Formula, Symmetry, Case, Method, Remark, Result, observed
AuSrBaP, "F-43m, No. 216", -, PET-MAD-S 1.6 (machine-learned potential), -, bulk modulus B0 45 GPa, -
TaNbTiC3, "Imm2, No. 44", -, DFT-PBEsol, without LO-TO splitting, top zone-centre optical mode 667 1/cm, -
Na2ZnSnSTe3, Cm, -, r2SCAN+SOC, -, calculated energy band gap 0.4 eV, -
R-Nb2O5, -, -, hybrid DFT (HSE06), -, wavenumber of the lowest-lying optical phonon at the Brillouin zone centre (negative if imaginary) 130.4 1/cm, -
Na2KSbSeS3, "Cm, No. 8", -, DFT-PBEsol, -, wavenumber of the lowest-lying optical phonon at the Brillouin zone centre (negative if imaginary) 62.13 1/cm; ⟨ε∞⟩ 4.713; isotropically averaged refractive index n(λ → ∞) 2.171, -
TaB, Cmcm, "+1.6% biaxial strain in the (001) plane, other dimensions held", DFT (r2SCAN), without LO-TO splitting, top zone-centre optical mode 606 1/cm, -
InPdPt, "C2/m, No. 12", -, hybrid DFT (HSE06), -, wavenumber of the lowest-lying optical phonon at the Brillouin zone centre (negative if imaginary) 71.21 1/cm, -
NbTiPb2O6, "P4/mmm, No. 123", -, PBEsol+DMFT, -, largest persistent d-electron local moment in the paramagnet 0.180 μ_B; largest instantaneous d-shell moment m_inst 1.464 μ_B; quasi-particle mass in units of the bare band mass 1.218, -
CrTi7, "Cmmm, No. 65", -, DFT-PBEsol, without LO-TO splitting, top zone-centre optical mode 267 1/cm, -
MgZrCd, P4/nmm, -, DFT-PBEsol, -, electron-phonon resistivity at 300 K 24 micro-ohm cm, -
Sn2Ge2S3Te, Pm, -, rev-vdW-DF2, -, atomic volume 26 A^3/atom, -
CdI2-type SnSe2, -, "+1.12% shear, axes [11-20] and [0001]", HSE06+D3, without LO-TO splitting, top zone-centre optical mode 259 1/cm, -
RhNb3, "Pm-3n, No. 223", -, SCAN+rVV10, -, atomic volume 17 A^3/atom, volume = 16.73 Å³/atom (diffraction)
GaIn2La3, "P-3m1, No. 164", +0.75% strain applied along the [11-20] axis, DFT-PBEsol, -, wavenumber of the lowest-lying optical phonon at the Brillouin zone centre (negative if imaginary) 59.35 1/cm, -
ZnPtLa, "P-6m2, No. 187", -, DFT-PBEsol, without LO-TO splitting, top zone-centre optical mode 199 1/cm, -
Ca2SCl2, P-3m1, -, DFT (LDA), -, wavenumber of the lowest-lying optical phonon at the Brillouin zone centre (negative if imaginary) 97.56 1/cm, -
PtSrF, "R-3m, No. 166", -, DFT-PBEsol, -, bulk modulus B0 86 GPa, -
SnZnCu2S2Te2, "Fmm2, No. 42", -, MACE-MPA-0 (machine-learned potential), -, bulk modulus B0 50 GPa, -
KN3, R-3m, -, DFT-PBEsol, -, bulk modulus B0 18 GPa, "KN3 (I4/mcm): bulk modulus = 18.6 GPa (powder, X-ray equation of state)"
Hg6SeTe5, "P3m1, No. 156", -, PET-OMat-S (machine-learned potential), -, atomic volume 36 A^3/atom, -
LaLuNb2O8, Cm, -2% biaxial strain in the (001) plane, DFT (r2SCAN), -, atomic volume 13 A^3/atom, -
Zn2AgNiSr, "Cmcm, No. 63", -, MACE-MPA-0 (machine-learned potential), -, bulk modulus B0 50 GPa, -
CoV2Si2, "Immm, No. 71", -, r2SCAN+rVV10, -, atomic volume 12 A^3/atom, -
Al4PtIr3, "Pmmm, No. 47", -, HSE12s, -, calculated energy band gap 0.0 eV, -
Ti4GaSn, P-6m2, -, DFT-PBEsol, -, electronic density of states near the Fermi level (within about 0.2 eV) 1.027 states/eV per atom, -
Al2NiAu2Zr3Mg, "Amm2, No. 38", keeping the MgZr3Ir2NiAl2 lattice, DFT (r2SCAN), -, electronic density of states near the Fermi level (within about 0.2 eV) 0.484 states/eV per atom, -
In2Sc2YN5, "R-3m, No. 166", "(0001) biaxial strain, ε = -2.25%", WC, -, calculated energy band gap 1.1 eV, -
Sc2SbAsO6, "R3m, No. 160", "(10-10) biaxial strain, ε = +0.8%", r2SCAN-L, -, atomic volume 15 A^3/atom, -
Zn3RuY4, "P4/mmm, No. 123", keeping the Y4RuCu3 lattice, DFT (r2SCAN), -, calculated energy band gap 0.0 eV, -
Al3NiIr2Ti3, "P-62m, No. 189", "(0001) biaxial strain, ε = +4.5%", DFT-PBEsol, -, calculated energy band gap 0.0 eV, -
Al3Pd2Y, "P6/mmm, No. 191", -, MACE-MPA-0 (machine-learned potential), -, wavenumber of the lowest-lying optical phonon at the Brillouin zone centre (negative if imaginary) 105.6 1/cm, -
ZrCd, "P4/nmm, No. 129", -, DFT-PBEsol, -, electron-phonon resistivity at 300 K 25 micro-ohm cm, -